Simulation summary

[GGA-PBEsol] CaMo6Te6 [P-6], neutral Mo interstitial, 26-atom cell (remark: doubtful: the moment doesn't fit the electron count, so bands are partly filled on this k-mesh): net spin moment of the cell = 1.336 μB, largest spin moment on one atom = 0.948 μB
[PET-OMat-S (machine-learned potential)] rhombohedral platinum(IV) selenide [R3̄m, #166], W substitutional on Pt (W(Pt)), substitution level 1/8 (remark: doubtful: it includes the strain energy of another functional's geometry): substitution energy = 1.58 eV
[GGA-PBEsol] monoclinic Sn₃Ge₃Si₁₀ [Cm, #8], neutral Sn-site vacancy (V(Sn)) (next to 1 Ge and 3 Si), 32-atom supercell: density of states within about 0.4 eV of the Fermi level = 0.206 states/eV per atom
[HSE] rhombohedral trizirconium tetranitride [R3̄m, #166]: calculated widest gap near the Fermi level = 1.974 eV, calculated gap between filled and empty levels = 1.974 eV; vs observed: Zr3N4 (cubic (c-Zr3N4), I-43d): band gap = 1.6 eV
[r²SCAN] orthorhombic MgCuPI [Pmm2, #25]: lattice constant a = 3.708 Å, lattice constant b = 4.304 Å, lattice constant c = 6.465 Å
[SevenNet-l3i5+D3(BJ) (machine-learned potential)] tetragonal GeSiO₄ [P4̄2₁m, #113], neutral O-site vacancy (V(O)) (next to 2 Ge and 1 Si), 24-atom supercell, referenced to the pure elements: formation energy = 4.50 eV
[SevenNet-0 (machine-learned potential)] hexagonal TiNiGa [P6̄2m, #189]: volume = 14.0 Å³ per atom; vs observed: volume = 14.08 Å³/atom (diffraction)
[GGA-PBEsol] rhombohedral TaMo₇ [R3̄m, #166]: volume = 15.6 Å³ per atom
[r²SCAN] monoclinic GaAl₂In₂BP₆ [Cm, #8] (remark: doubtful: the cell and its end members may not have kept one structure): energy of mixing from GaAl4BP6 and GaIn4BP6 in the Cm structure = -5.871 meV/atom
[PBEsol0] NaLiSeO4 [I-4], N substituting for O, 6.25% N: calculated widest gap near the Fermi level = 3.679 eV, calculated gap between filled and empty levels = 3.679 eV, net spin moment of the cell = 1 μB, largest spin moment on one atom = 0.588 μB
[LDA (VWN)] antifluorite rubidium(I) oxide: calculated smallest direct gap = 1.917 eV
[GGA-PBEsol] (010)-oriented monoclinic Ag₅BiTe₆ surface [C2/m, #12], thickness t = 12.4 Å: calculated band gap = 0.00 eV